Calculated properties

Au1 Sr2 in Fm-3m; DFT-HSE06; theoretical electronic band gap 0.00 eV
Cu3 Ni1 Pd4 in P4/mmm; mBEEF; theoretical electronic band gap 0.00 eV
Cr1 Ga4 Ti4 W1 in P4/m; DFT-PBEsol; theoretical electronic band gap 0.00 eV
La2Ir2AlGa2 in Cm; HSE12s; theoretical electronic band gap 0.00 eV
Mo2IrCo in I4/mmm; DFT (LDA); theoretical electronic band gap 0.00 eV
Hg4 S1 Se4 Te1 Zn2 in Cm, superlattice with a 2 + 2 repeat; r2SCANh; theoretical electronic band gap 0.51 eV
Ge1 Mg2 O6 Sn1 in C2/m, superlattice with a 1 + 1 repeat; DFT-HSE06; theoretical electronic band gap 4.16 eV
Ga1 Ir2 Mo1 in P4/mmm; LAK; theoretical electronic band gap 0.00 eV
MgPt2Si2 in Cmcm; DFT-HSE06; theoretical electronic band gap 0.00 eV
ZnSe in P42/mnm; GLLB-SC; theoretical electronic band gap 2.40 eV; vs expt.: ZnSe (cubic, F-43m): band gap 2.67 eV (300 K)
AgCO3 in R-3c; DFT-HSE06; theoretical electronic band gap 0.00 eV
Ba1 Bi1 Cd1 H1 in P4/nmm; DFT-PBEsol; theoretical electronic band gap 0.00 eV
AlB2-type MgB2 in P6/mmm; N12-SX; theoretical electronic band gap 0.00 eV; vs expt.: band gap 0 eV (a metal, no gap)
Au1 P1 Sr1 in I-4m2; DFT-r2SCAN; theoretical electronic band gap 0.00 eV
In3GaTeSeS2 in Pm, 3 + 3 superlattice; MN12-SX; theoretical electronic band gap 1.26 eV
Ca1 In1 Mg2 O1 in P4/mmm; DFT-PBEsol; theoretical electronic band gap 0.00 eV